In2Ga2Se3Te (Pm), 2D sheet, 2-layer-thick film | HSE06@PBE (remark: doubtful) | VBM depth below vacuum 5.60 eV
wurtzite GaP (P63mc), (11-20) surface, 11.6 Å film | PBEsol+D3(BJ) | VBM depth below vacuum 5.40 eV; vs measured: GaP (F-43m): ionisation energy = 6.01 eV
TiO2(001) surface (Pnma), t_film = 4.5 Å | rSCAN | VBM depth below vacuum 6.75 eV; vs measured: TiO2 (P42/mnm): ionisation energy = 7.36 eV (single crystal, (001) face, photoelectron spectroscopy)
ordered In0.5Ga0.5Se (P63mc), 2D sheet, 2-layer-thick film | PBE+D3 (remark: doubtful) | VBM depth below vacuum 5.42 eV
ordered W0.5Mo0.5Te2 (Cm), 2D sheet, 2-layer-thick film | r2SCAN+D3(BJ) (remark: doubtful) | VBM depth below vacuum 4.94 eV
wurtzite CdS(10-10) surface, t_film = 14.6 Å | PBEsol | VBM depth below vacuum 5.97 eV; vs measured: CdS (P63mc): ionisation energy = 7.26 eV (photoemission)
TeSe(100) surface (C2), t_film = 16.7 Å | MS2 | VBM depth below vacuum 5.21 eV
PbSe (Cmcm), 2D sheet, 1 ML | PBE0@PBE | VBM depth below vacuum 5.21 eV
ordered W0.5Mo0.5O2 (Cm), 2D sheet, 3-layer-thick film | PBE | VBM depth below vacuum 6.38 eV
In4TeSeS2 (Pm), 2D sheet, 2-layer-thick film | r2SCAN+D3(BJ) (remark: doubtful) | VBM depth below vacuum 6.09 eV
LiInO2(110) surface (I41/amd), t_film = 9.2 Å | HSE06@PBE | VBM depth below vacuum 6.61 eV
BiSbI6 (R3), 2D sheet, 3-layer-thick film | PBEsol+D3 | VBM depth below vacuum 5.91 eV